DFT results

## tetragonal ferrous selenide (FeSe) (#129)
r2SCAN meta-GGA results
remark: doubtful
density of states within about 0.2 eV of the Fermi level: 0.719 states/eV per atom
mean Fermi velocity: 2.569 10⁵ m/s

## tetragonal ferrous sulfide (FeS) (#129), two-dimensional structure, 3 ML
DFT-LDA results
remark: doubtful
density of states within about 0.2 eV of the Fermi level: 0.500 states/eV per atom

## rhombohedral TaSTe (#160), two-dimensional structure, 3 ML
LDA (VWN) results
density of states within about 0.2 eV of the Fermi level: 0.748 states/eV per atom

## (001) tetragonal Nb2TaC3 surface (#139), slab thickness = 20.2 Å
DFT (PBEsol) results
density of states within about 0.2 eV of the Fermi level: 0.327 states/eV per atom

## PdNiSi2, (010) film, about 12 Å thick (on the ordered crystal's own axes), with Pt for the outermost Pd
DFT (PBEsol) results
density of states within about 0.2 eV of the Fermi level: 0.480 states/eV per atom

## (010) orthorhombic NiPtGe2 surface (#26), slab thickness = 17.8 Å
DFT-LDA results
density of states within about 0.2 eV of the Fermi level: 0.426 states/eV per atom

## γ-TiAl (P4/mmm), (110) surface, 5.9 Å film
DFT (PBEsol) results
density of states within about 0.2 eV of the Fermi level: 1.240 states/eV per atom

## trigonal Hf2TeSe3 (#164), two-dimensional structure, 1 monolayer
PBE+D3(BJ) results
remark: doubtful
density of states within about 0.2 eV of the Fermi level: 0.100 states/eV per atom

## monoclinic Ni6Pt (#12)
DFT (PBE) results
density of states within about 0.2 eV of the Fermi level: 1.588 states/eV per atom
spin polarisation near the Fermi level: -77.37 %
largest spin moment on one atom: 0.684 μB

## orthorhombic In4Cu (#68)
DFT-LDA results
remark: doubtful
density of states within about 0.2 eV of the Fermi level: 0.355 states/eV per atom

## Hf2CH (R-3m), (10-10) surface, 3.8 Å film
DFT-LDA results
density of states within about 0.2 eV of the Fermi level: 0.923 states/eV per atom

## trigonal Ti2HfN3 (#164)
DFT (PBEsol) results
density of states within about 0.2 eV of the Fermi level: 0.346 states/eV per atom
shear modulus (Hill average): 185.1 GPa
Young's modulus (Hill average): 456.5 GPa
elastic constant C11: 516.7 GPa
elastic constant C12: 141.7 GPa
elastic constant C13: 190.6 GPa

## (100) orthorhombic TiWO4 surface (#51), slab thickness = 7.9 Å
r2SCAN meta-GGA results
density of states within about 0.2 eV of the Fermi level: 0.180 states/eV per atom

## (110) B2 MoW surface, slab thickness = 8.9 Å
DFT (PBEsol) results
density of states within about 0.2 eV of the Fermi level: 0.831 states/eV per atom

## (100) tetragonal Co3V surface (#139), slab thickness = 5.2 Å
rev-vdW-DF2 results
remark: doubtful
density of states within about 0.2 eV of the Fermi level: 1.586 states/eV per atom
spin polarisation near the Fermi level: -38.48 %
largest spin moment on one atom: 1.476 μB

## orthorhombic NbTiO4 (#65)
DFT (PBEsol) results
density of states within about 0.2 eV of the Fermi level: 0.575 states/eV per atom

## rhombohedral Ni2LaSi (#166)
DFT (PBEsol) results
density of states within about 0.2 eV of the Fermi level: 0.707 states/eV per atom
mean Fermi velocity: 4.257 10⁵ m/s

## Sn5C4Ge (R3m)
BLYP results
density of states within about 0.2 eV of the Fermi level: 0.133 states/eV per atom

## (11-20) trigonal In3AgNi surface (#156), slab thickness = 4.6 Å
DFT (PBE) results
density of states within about 0.2 eV of the Fermi level: 0.592 states/eV per atom

## monoclinic GeSi3C (#8)
r2SCAN meta-GGA results
density of states within about 0.2 eV of the Fermi level: 0.034 states/eV per atom

## (11-20) rhombohedral Al2CuAg surface (#160), slab thickness = 5.8 Å
DFT (PBEsol) results
density of states within about 0.2 eV of the Fermi level: 0.369 states/eV per atom

## Ti, (10-10) film, about 10 Å thick, with Ta for the outermost Ti
RPBE results
density of states within about 0.2 eV of the Fermi level: 1.478 states/eV per atom

## rhombohedral NiCo (#166)
DFT (PBEsol) results
density of states within about 0.2 eV of the Fermi level: 1.077 states/eV per atom
mean Fermi velocity: 3.468 10⁵ m/s
spin polarisation near the Fermi level: -70.82 %
largest spin moment on one atom: 1.683 μB
measured: NiCo (alloy, Fm-3m): ordered moment = 1.8 μB (for Co, neutron diffuse scattering)

## CuPt-ordered In2AsSb (R3m)
WC results
remark: doubtful
density of states within about 0.2 eV of the Fermi level: 0.033 states/eV per atom